| compound | space group | case | expt. | theory | remark | result |
|---|---|---|---|---|---|---|
| tantalum copper boride (TaCuB) | No. 63 | at p = 8 GPa | - | r2SCAN+rVV10 | - | density of states within about 0.2 eV of the Fermi energy 0.333 states/eV per atom |
| intermetallic Y2Ga3 | No. 63 | - | - | r²SCAN | - | density of states within about 0.2 eV of the Fermi energy 0.483 states/eV per atom; polycrystalline shear modulus in the Voigt-Reuss-Hill approximation 57.17 GPa; Hill-averaged Young's modulus 137.5 GPa; Poisson's ratio (Voigt–Reuss–Hill average) 0.202; longitudinal wave speed cL in a polycrystal 5.136 km/s; speed of sound (shear waves, polycrystal) 3.137 km/s |
| ordered Ba0.5Ca0.5Mn2Sb2 | No. 6 | lattice fixed to that of BaCaMn4Bi4 | - | r²SCAN | - | density of states within about 0.2 eV of the Fermi energy 0.419 states/eV per atom; spin polarization near the Fermi level 20.90 %; maximum local spin moment 4.417 Bohr magnetons |
| nickel phosphide (Ni3P2) | No. 115 | uniaxial [100] strain of +2% | - | TM | - | density of states within about 0.2 eV of the Fermi energy 0.761 states/eV per atom |
| manganese oxide (Mn6O) | No. 162 | uniaxial [11-20] strain of -2.25% | - | DFT-LDA | - | density of states within about 0.2 eV of the Fermi energy 1.157 states/eV per atom |
| intermetallic CuAl5 | No. 164 | - | - | DFT-LDA | - | density of states within about 0.2 eV of the Fermi energy 0.406 states/eV per atom |
| lanthanum copper antimonide (LaCu3Sb2) | No. 164 | - | - | vdW-DF | - | density of states within about 0.2 eV of the Fermi energy 0.112 states/eV per atom |
| intermetallic Fe5Pt2 | No. 12 | lattice fixed to that of Fe5Co2 | - | PBEsol+SOC | - | density of states within about 0.2 eV of the Fermi energy 1.139 states/eV per atom; maximum local spin moment 2.312 Bohr magnetons; maximum absolute local orbital moment 0.055 Bohr magnetons |
| Sc5Pt4Mg | P4/mmm | on the lattice of Sc5Pt4Zn | - | GGA-PBEsol | - | density of states within about 0.2 eV of the Fermi energy 0.641 states/eV per atom |
| Hf3Mo2C3N2 | No. 139 | - | - | r²SCAN | - | density of states within about 0.2 eV of the Fermi energy 0.411 states/eV per atom |
| Y3CoZn2Al3 | P-62m | - | - | MS-B86bl | - | density of states within about 0.2 eV of the Fermi energy 0.922 states/eV per atom |
| lead iridium fluoride (PbIrF6) | No. 148 | - | - | GGA-PBEsol | - | density of states within about 0.2 eV of the Fermi energy 0.865 states/eV per atom; spin polarization near the Fermi level -92.10 %; maximum local spin moment 0.677 Bohr magnetons |
| zirconium nitride (ZrN) | No. 189 | - | ZrN (NaCl type, Fm-3m): shear modulus 159 GPa; ZrN (fcc, Fm-3m): Young's modulus 510 GPa | r²SCAN | - | density of states within about 0.2 eV of the Fermi energy 0.652 states/eV per atom; polycrystalline shear modulus in the Voigt-Reuss-Hill approximation 64.19 GPa; Hill-averaged Young's modulus 175.4 GPa; C11 282.3 GPa; C12 232.3 GPa; C13 122.5 GPa |
| Cu2GeO3 | No. 44 | - | - | GGA-PBEsol | - | density of states within about 0.2 eV of the Fermi energy 0.137 states/eV per atom |
| intermetallic Mn3Ga | No. 194 | at p = 6 GPa | Mn3Ga (D0_22, I4/mmm) at ambient pressure: magnetic anisotropy constant 1 MJ/m³ (298 K); Mn3Ga (I4/mmm) at ambient pressure: ordered moment 3 μB (powder, for Mn, neutron diffraction) | GGA-PBEsol | not the ground state | density of states within about 0.2 eV of the Fermi energy 1.478 states/eV per atom; spin polarization near the Fermi level 58.44 %; maximum local spin moment 0.975 Bohr magnetons; magnetocrystalline anisotropy energy (positive for an easy axis) -0.161 meV/atom; magneto-crystalline anisotropy energy (MAE) per volume (positive values favour an easy axis) -2.339 MJ/m³; orbital magnetic moment of the most magnetic element 0.002 Bohr magnetons |
| intermetallic Ta4IrRhCo2 | No. 38 | - | - | BEEF-vdW | - | density of states within about 0.2 eV of the Fermi energy 0.943 states/eV per atom |
| intermetallic Ni3In2 | No. 164 | - | - | DFT-LDA | - | density of states within about 0.2 eV of the Fermi energy 0.820 states/eV per atom |
| intermetallic VReFe4 | No. 216 | +2% equibiaxial strain in (001) | - | GGA-PBEsol | - | density of states within about 0.2 eV of the Fermi energy 1.432 states/eV per atom; spin polarization near the Fermi level 14.32 %; maximum local spin moment 1.107 Bohr magnetons; magnetocrystalline anisotropy energy (positive for an easy axis) -0.055 meV/atom; magneto-crystalline anisotropy energy (MAE) per volume (positive values favour an easy axis) -0.768 MJ/m³; orbital magnetic moment of the most magnetic element 0.041 Bohr magnetons |
| tantalum diphosphide (TaP2) | No. 191 | - | - | DFT-LDA | - | density of states within about 0.2 eV of the Fermi energy 0.623 states/eV per atom; ⟨vF⟩ 7.058 10⁵ m/s |
| Lu2ZnNi2 | Immm | -3% uniaxial strain along [100] | - | HSE | - | density of states within about 0.2 eV of the Fermi energy 0.487 states/eV per atom; energy relative to the unstrained structure 5.015 meV/atom; uniaxial stress (tension positive) -2.986 GPa |
| americium oxybromide (AmOBr) | - | 2D sheet | - | TM | doubtful | density of states within about 0.2 eV of the Fermi energy 1.348 states/eV per atom; spin polarization near the Fermi level 100 % |
| palladium niobium selenide (PdNb2Se6) | - | 2D sheet, lattice fixed to that of PdNb2S6 | - | r2SCAN+rVV10 | - | density of states within about 0.2 eV of the Fermi energy 0.196 states/eV per atom |
| ordered NiNbSi1.5Ge0.5 | No. 99 | - | - | AM05 | - | density of states within about 0.2 eV of the Fermi energy 0.627 states/eV per atom |
| Fe4CoSn2 | R-3m | at 3 GPa | - | SCAN+rVV10 | - | density of states within about 0.2 eV of the Fermi energy 0.453 states/eV per atom; spin polarization near the Fermi level -31.23 %; maximum local spin moment 2.789 Bohr magnetons |
| intermetallic WMoRuIr5 | No. 25 | - | - | HSEsol | - | density of states within about 0.2 eV of the Fermi energy 0.389 states/eV per atom |
| hcp tungsten | - | - | - | HSE | - | density of states within about 0.2 eV of the Fermi energy 0.675 states/eV per atom; ⟨vF⟩ 6.176 10⁵ m/s; energy relative to the Pm-3n phase 516.5 meV/atom |
| Au4Ag3 | Immm | - | - | r2SCAN+SOC | - | density of states within about 0.2 eV of the Fermi energy 0.236 states/eV per atom |
| intermetallic Co2PtAl4 | No. 44 | - | - | HSE | - | density of states within about 0.2 eV of the Fermi energy 0.237 states/eV per atom |
| intermetallic Pt5Mn | No. 123 | - | - | GGA-PBEsol | not the ground state | density of states within about 0.2 eV of the Fermi energy 1.335 states/eV per atom; spin polarization near the Fermi level 19.57 %; polycrystalline shear modulus in the Voigt-Reuss-Hill approximation 77.35 GPa; Hill-averaged Young's modulus 209.9 GPa; C11 392.3 GPa; C12 141.8 GPa |
| ZrNbSe2Te2 | No. 164 | - | - | r²SCAN | - | density of states within about 0.2 eV of the Fermi energy 0.599 states/eV per atom |
| platinum tantalum niobium telluride (PtTaNbTe6) | No. 8 | -3% equibiaxial strain in (001) | - | r2SCAN+rVV10 | - | density of states within about 0.2 eV of the Fermi energy 0.200 states/eV per atom; energy relative to the unstrained structure 12.41 meV/atom; average of the two in-plane principal stresses (tension taken as positive) -2.596 GPa |
| Pd3Ag2 | P4/mmm | +1% biaxial strain in the (001) plane | - | HSE | - | density of states within about 0.2 eV of the Fermi energy 0.464 states/eV per atom; energy relative to the unstrained structure 1.096 meV/atom; average of the two in-plane principal stresses (tension taken as positive) 1.068 GPa |